Computed values

When AlGaPSb in R3m is calculated with LDA, the calculated electronic band gap is 0.31 eV. We ran PBE on a neutral Mn vacancy in manganese sulfide in R-3m (supercell size: 28 atoms) (remark: doubtful: the moment doesn't fit the electron count, so bands are partly filled on this k-mesh) and found that its total spin moment per cell is 3.817 μB and its maximum local spin moment is 4.126 μB. When a (101)-oriented surface of L10 PtPd (slab thickness = 9.1 Å) is calculated with PET-MAD-S 1.6 (machine-learned potential), the surface energy per unit area is 1.63 J/m^2. We ran PBEsol on Ru2B3 in P63/mmc and found that its E_form is -0.37 eV per atom. We ran PET-OMAD-S (machine-learned potential) on a neutral C vacancy (site 3 of 6) in SnSi5C6 in Cm (supercell size: 36 atoms, reference: pure elements) and found that its defect formation enthalpy ΔH_f is 3.00 eV. When a neutral Cd-on-Hg antisite in Cd2HgS2Se in P3m1 (24-atom cell) is calculated with PBEsol, the calculated ε(lowest unoccupied) − ε(highest occupied) is 0.172 eV. When a 2D form of alpha-germanium monosulfide (4 ML) is calculated with LDA, the EA is 3.96 eV. When GeS (Pnma) is measured, the electron affinity is 4.11 eV (photoemission ionisation energy minus band gap). When rock-salt BaSe in Fm-3m is calculated with r²SCAN, the mean atomic volume is 36.7 Å3/atom. Experiment gives BaSe (Fm-3m) a volume of 35.94 Å³/atom (diffraction). We ran PBEsol on CdTi in P4/nmm and found that its lattice constant a is 2.864 Å, its c-axis length is 8.866 Å, its density ρ is 7.322 g/cm^3, its mean nearest-neighbor separation is 2.835 Å and its closest atom–atom distance is 2.807 Å. In the lab, it shows a = 2.904, c = 8.954 Å (X-ray powder photographs). When Sn2GeSeTe2 in P3m1 is calculated with PW91, the calculated electronic band gap is 0.38 eV. We ran HSE06@PBE on a 2D form of 4H-gallium selenide (3 ML) and found that its ionisation energy is 5.67 eV. When GaSe (phase not stated) is measured, the ionisation energy is 5.4 eV. When alpha-Bi2Pd in C2/m is calculated with PET-OMAD-S (machine-learned potential), the E_form is -0.27 eV per atom. When a neutral Li interstitial in pyrite-type PtP2 in Pa-3 (24-atom cell, Pt-rich) is calculated with PW91 (remark: doubtful: it includes the strain energy of another functional's geometry), the defect formation enthalpy ΔH_f is 1.92 eV. When Ga substituting for Si in YScSi2O7 in C2 (1 in 6) is calculated with r²SCAN+D3(BJ) (remark: doubtful: it includes the strain energy of another functional's geometry), the substitution energy E_sub is 5.95 eV. When the (010) surface of CeSi in Pnma (3.8 Å film) is calculated with PBEsol, the surface energy per unit area is 1.26 J/m^2. We ran EAM (force field) on a (100)-oriented surface of Ta2Zr in I4/mmm (slab thickness = 6.7 Å) and found that its surface energy per unit area is 2.15 J/m^2.